Simulation summary

Al1 As4 B1 Ga2 (No. 8) | HSE06 hybrid DFT | heat of formation -0.29 eV atom⁻¹
K2 Pd3 Se4 (No. 70) | r2SCAN meta-GGA | a 6.354 Å | unit cell dimension b 11.02 Å | c 26.57 Å; vs expt.: a = 10.954 Å (Guinier X-ray powder diffraction, on the paper's own axes)